Relaxed structures from a DFT study of 2H-MoTe2 (P63/mmc) with I on 1% of the Te sites (2.6×10²⁰ cm⁻³); bulk layered crystal, periodic array of neutral dopants, at the undoped r2SCAN+rVV10 lattice

They can include metastable forms, forms that only their symmetry keeps from distorting, and reference structures, such as a clean host or a free molecule. Many lattices were held, and may come from another functional.

A doped cell (1 I, 50 Mo and 99 Te atoms), relaxed in r2SCAN+rVV10 on the undoped crystal's lattice:
150
Lattice="0 0 -14.1809 8.8555 -15.3382 0 -8.8555 -15.3382 0" pbc="T T T"
Te 0 -26.586 -12.434
Te -1.772 -23.518 -12.432
Te 1.772 -23.518 -12.432
Te -3.542 -20.451 -12.432
Te 0 -20.451 -12.433
Te 3.542 -20.451 -12.432
Te -5.313 -17.384 -12.432
Te -1.771 -17.383 -12.433
Te 1.771 -17.383 -12.433
Te 5.313 -17.384 -12.432
Te -7.084 -14.316 -12.434
Te -3.542 -14.315 -12.432
Te 0 -14.315 -12.432
Te 3.542 -14.315 -12.432
Te 7.084 -14.316 -12.434
Te -5.313 -11.248 -12.433
Te -1.771 -11.247 -12.433
Te 1.771 -11.247 -12.433
Te 5.313 -11.248 -12.433
Te -3.542 -8.181 -12.433
Te 0 -8.18 -12.433
Te 3.542 -8.181 -12.433
Te -1.771 -5.113 -12.433
Te 1.771 -5.113 -12.433
Te 0 -2.045 -12.433
Mo 0 -28.631 -10.639
Mo -1.771 -25.564 -10.636
Mo 1.771 -25.564 -10.636
Mo -3.544 -22.496 -10.635
Mo 0 -22.496 -10.635
Mo 3.544 -22.496 -10.635
Mo -5.314 -19.429 -10.635
Mo -1.771 -19.428 -10.636
Mo 1.771 -19.428 -10.636
Mo 5.314 -19.429 -10.635
Mo -7.085 -16.36 -10.636
Mo -3.542 -16.361 -10.635
Mo 0 -16.361 -10.636
Mo 3.542 -16.361 -10.635
Mo 7.085 -16.36 -10.636
Mo -5.314 -13.293 -10.636
Mo -1.771 -13.292 -10.635
Mo 1.771 -13.292 -10.635
Mo 5.314 -13.293 -10.636
Mo -3.541 -10.225 -10.635
Mo 0 -10.225 -10.635
Mo 3.541 -10.225 -10.635
Mo -1.771 -7.158 -10.635
Mo 1.771 -7.158 -10.635
Mo 0 -4.091 -10.635
Te 0 -26.586 -8.841
Te -1.772 -23.518 -8.839
Te 1.772 -23.518 -8.839
Te -3.542 -20.451 -8.839
Te 0 -20.45 -8.838
Te 3.542 -20.451 -8.839
Te -5.313 -17.384 -8.839
Te -1.771 -17.384 -8.838
Te 1.771 -17.384 -8.838
Te 5.313 -17.384 -8.839
Te -7.084 -14.316 -8.841
Te -3.541 -14.315 -8.839
Te 0 -14.316 -8.839
Te 3.541 -14.315 -8.839
Te 7.084 -14.316 -8.841
Te -5.313 -11.248 -8.839
Te -1.771 -11.247 -8.838
Te 1.771 -11.247 -8.838
Te 5.313 -11.248 -8.839
Te -3.541 -8.18 -8.838
Te 0 -8.18 -8.838
Te 3.541 -8.18 -8.838
Te -1.771 -5.114 -8.838
Te 1.771 -5.114 -8.838
Te 0 -2.046 -8.839
I 0 -28.631 -5.39
Te -1.783 -25.54 -5.356
Te 1.783 -25.54 -5.356
Te -7.07 -16.383 -5.356
Te 7.07 -16.383 -5.356
Te -5.287 -13.294 -5.356
Te 5.287 -13.294 -5.356
Te -3.546 -22.488 -5.341
Te 0 -22.485 -5.344
Te 3.546 -22.488 -5.341
Te -5.309 -19.435 -5.341
Te -1.769 -19.427 -5.339
Te 1.769 -19.427 -5.339
Te 5.309 -19.435 -5.341
Te -3.532 -16.366 -5.344
Te 0 -16.363 -5.339
Te 3.532 -16.366 -5.344
Te -1.763 -13.294 -5.341
Te 1.763 -13.294 -5.341
Te -3.542 -10.225 -5.338
Te 0 -10.225 -5.338
Te 3.542 -10.225 -5.338
Te -1.77 -7.158 -5.338
Te 1.77 -7.158 -5.338
Te 0 -4.09 -5.338
Mo 0 -26.565 -3.568
Mo -7.066 -14.326 -3.568
Mo 7.066 -14.326 -3.568
Mo -5.328 -11.257 -3.55
Mo 5.328 -11.257 -3.55
Mo 0 -2.028 -3.55
Mo -1.77 -23.515 -3.548
Mo 1.77 -23.515 -3.548
Mo -3.538 -20.449 -3.539
Mo 0 -20.448 -3.54
Mo 3.538 -20.449 -3.539
Mo -5.31 -17.385 -3.548
Mo -1.768 -17.385 -3.54
Mo 1.768 -17.385 -3.54
Mo 5.31 -17.385 -3.548
Mo -3.539 -14.318 -3.548
Mo 0 -14.32 -3.539
Mo 3.539 -14.318 -3.548
Mo -1.77 -11.251 -3.541
Mo 1.77 -11.251 -3.541
Mo -3.544 -8.178 -3.541
Mo 0 -8.18 -3.538
Mo 3.544 -8.178 -3.541
Mo -1.774 -5.112 -3.541
Mo 1.774 -5.112 -3.541
Te 0 -28.631 -1.781
Te -1.76 -25.564 -1.755
Te 1.76 -25.564 -1.755
Te -7.079 -16.351 -1.755
Te 7.079 -16.351 -1.755
Te -5.319 -13.303 -1.755
Te 5.319 -13.303 -1.755
Te -3.55 -10.23 -1.751
Te 3.55 -10.23 -1.751
Te 0 -4.081 -1.751
Te -3.539 -22.496 -1.743
Te 0 -22.495 -1.746
Te 3.539 -22.496 -1.743
Te -5.312 -19.426 -1.743
Te -1.77 -19.427 -1.739
Te 1.77 -19.427 -1.739
Te 5.312 -19.426 -1.743
Te -3.541 -16.361 -1.746
Te 0 -16.363 -1.739
Te 3.541 -16.361 -1.746
Te -1.773 -13.296 -1.743
Te 1.773 -13.296 -1.743
Te 0 -10.227 -1.742
Te -1.772 -7.157 -1.742
Te 1.772 -7.157 -1.742
